Simulation summary

With r2SCAN+U, we obtain for Ni3TeO6 in P1 a calculated least direct gap of 2.19 eV. When Ni3TeO6 (R3) is measured, the optical gap is 2.6 eV (roughly, the onset of strong interband transitions, at 4.2 and 300 K, from optical transmittance, on a single crystal).
Calculations on Y2Se3 in Fddd with DFT-HSE06 yield a calculated band gap of 2.15 eV.
Calculations on SrRhH7 in R3m (NSP calculation) with DFT-r2SCAN yield a calculated band gap of 3.76 eV.
With r2SCAN+rVV10, we obtain for Li3CuS2 in Ibam a magnetic moment of 0.00 μB/atom.
Calculations on BaGa2Te4 in I-4 with DFT-HSE06 yield a calculated band gap of 2.30 eV.
With HSEsol, we obtain for NaBeSb in P63/mmc a magnetic moment of 0.00 μB/atom.
Calculations on Mg3Ag4Sn in Im-3m with DFT-PBE yield a volume of 19.4 Å³/atom.
With DFT-PBE, we obtain for HfReSi in P-62m a shear modulus of 135 GPa and a Young's modulus of 336 GPa.
Calculations on NaBaCd4 in P63mc with DFT-r2SCAN yield a formation energy of -0.25 eV/atom.
Calculations on BiTe2 in C2/m with r2SCAN+rVV10 yield a volume of 36.9 Å³/atom.
With r2SCAN+rVV10, we obtain for KPF6 in P-3m1 a density of 2.35 g/cm³ and a cohesive energy of 4.23 eV/atom. In experiments on KPF6 (phase not stated), the density is 2.55 g/cm³ (298 K).
Calculations on MoIrPtAl7 in I4mm with DFT-r2SCAN yield a largest atomic moment of 0.81 μB, a magnetisation of 0.07 T, a size of the spin polarisation at Fermi level of 1 % and a lead of parallel spins over the best other order of 9 meV per magnetic atom.
With DFT-r2SCAN, we obtain for NiTiS3 in C2/m an energy above competing phases of 26 meV/atom and a states at Fermi level of 0.03 per eV per atom.
With DFT-r2SCAN, we obtain for ordered Ba1.5Sr0.5NdZn6 in Imm2 (remark: 4f moments left out) a magnetic moment of 0.00 μB/atom.
With DFT-HSE06, we obtain for LiAlSi2O6 in I-42d a calculated band gap of 7.42 eV.
With DFT-r2SCAN, we obtain for BaRh5Ge2Sb in Cmcm a formation energy of -0.60 eV/atom.